Calculated properties

At the HSE level, LiCaH3 (space group R-3c) shows a calculated smallest direct gap of 3.54 eV.
At the r²SCAN level, black dioptase (CuSiO3) shows a ΔE_f of -2.1 eV/atom.
At the r2SCAN+U level, MoP2O7 (space group P21, #4) shows a net spin moment of 0.2 μB/atom.
According to r2SCAN+rVV10, Ba2CaMg3P4 (space group P42/mcm, #132) has a crystallographic density D_x of 3.35 g/cc, a formation energy with respect to competing phases of 104 meV atom⁻¹ and an E_coh of 3.73 eV/atom.
According to r²SCAN, OsBe (space group Pm-3m) has a modulus of rigidity of 138 GPa and an E of 354 GPa.
At the r²SCAN level, CeIrPb (space group P-62m, #189) shows a largest atom-resolved magnetic moment of 0.84 μB, a magnetization of 0.00 T and an absolute value of the spin polarization at E_F of 0.0 %.
According to r2SCAN+U, Hg2Ni3F15 (space group P1, #1) (remark: the magnetic order is undecided) has a net spin moment of 0.1 μB/atom.
At the GGA-PBE level, LuIr5 (space group F-43m, #216) shows a net spin moment of 0.0 μB/atom.
According to r²SCAN, sulvanite-type Cu3VTe4 has a cell volume per atom of 26 Å³/atom.
According to r2SCAN+rVV10, CsY2CuSe4 (space group Cmcm) has a ΔE_f of -1.8 eV/atom.
According to HSEsol, Cs4Sb2Br3Cl9 (space group Amm2) has a calculated smallest direct gap of 0.68 eV and a crystallographic density D_x of 3.78 g/cc.
At the GGA-PBE level, CrZn2 (space group P6/mmm) shows a crystallographic density D_x of 7.03 g/cc, a formation energy with respect to competing phases of 93 meV atom⁻¹, an E_coh of 2.02 eV/atom and a density of states at the Fermi level of 0.08 per eV per atom.
At the GW (G0W0@r2SCAN) level, CsLiWS4 (space group I-4, #82) (start: r²SCAN) shows a calculated electronic band gap of 3.6 eV.
At the r2SCAN+U level, ThUCl8 (space group I-4) shows a crystallographic density D_x of 4.68 g/cc and a formation energy with respect to competing phases of 7 meV atom⁻¹.
At the r2SCAN+U+rVV10 level, TiBr3 (space group P-1, #2) (remark: the magnetic order is undecided) shows a largest atom-resolved magnetic moment of 0.89 μB, a magnetization of 0.10 T and an energetic preference for ferromagnetism over the lowest-lying alternative ordering of 0.0 meV per magnetic atom.
According to r2SCANh, Cs2SnS3 (space group C2/m, #12) has a calculated electronic band gap of 3.5 eV.
At the r²SCAN level, ZrTiAsO (space group P4/nmm, #129) shows a net spin moment of 0.0 μB/atom.
At the r2SCAN+rVV10 level, AgRuF6 (space group P42/mcm, #132) shows a cell volume per atom of 13 Å³/atom.
At the r²SCAN level, TaCoNi (space group Imma, #74) (spin-unpolarized) shows a bulk elastic modulus of 262 GPa.
At the r2SCAN+U level, Fe2ScOsO8 (space group Cmmm, #65) shows a cell volume per atom of 11 Å³/atom.
According to GGA-PBE, Pa2IrSb4 (space group P-4m2, #115) has a crystallographic density D_x of 10.64 g/cc, a formation energy with respect to competing phases of 14 meV atom⁻¹, an E_coh of 5.17 eV/atom and a density of states at the Fermi level of 0.45 per eV per atom.
At the r2SCAN+D4 level, Zr2Ir2BiSb (space group P3m1, #156) shows a ΔE_f of -0.9 eV/atom.
According to r2SCAN linear response, NaFeAs (space group P4/nmm, #129) has a linear-response magnon bandwidth W of 283 meV, a Weiss constant θ from linear-response J_ij of -695 K and a linear-response magnon speed of 83.9 km/s.
At the GGA-PBE level, MnCu3Ge (space group P4/nmm, #129) shows a largest atom-resolved magnetic moment of 3.29 μB, a magnetization of 0.00 T, an absolute value of the spin polarization at E_F of 0.0 % and an energetic preference for ferromagnetism over the lowest-lying alternative ordering of -197 meV per magnetic atom.
At the r2SCAN+rVV10 level, MoO3 (space group P-1, #2) shows a ΔE_f of -2.1 eV/atom. In the lab, MoO3 (orthorhombic, Pnma) shows a formation enthalpy of -745 kJ/mol (298 K).
According to GGA-PBE, Mn2Pd5Ge (space group P4/mmm) has a crystallographic density D_x of 9.87 g/cc and an E_coh of 4.07 eV/atom.
At the r²SCAN level, CaVO2(SO3) (space group P-1, #2) shows a ΔE_f of -2.3 eV/atom.
According to r2SCAN+rVV10, Tl2O2F (space group C2/m, #12) has a crystallographic density D_x of 8.39 g/cc and an E_coh of 3.36 eV/atom.
According to r²SCAN, GdTaO4 (space group P2/c, #13) has a cell volume per atom of 13 Å³/atom. In experiments on it, the volume is 12.61 Å³/atom (diffraction).
According to r²SCAN, Na5Ti2Sb4 (space group C2, #5) has a crystallographic density D_x of 3.59 g/cc, a formation energy with respect to competing phases of 75 meV atom⁻¹ and an E_coh of 2.78 eV/atom.
At the r2SCAN+U level, BiFeO3 (space group R-3, #148) shows a calculated electronic band gap of 2.3 eV.
At the r2SCAN+rVV10 level, KClO4 (space group Pnma, #62) shows a crystallographic density D_x of 2.68 g/cc, a formation energy with respect to competing phases of 6 meV atom⁻¹ and an E_coh of 3.07 eV/atom. As measured, it has a density of 2.52 g/cm³ (rhombic, 283 K).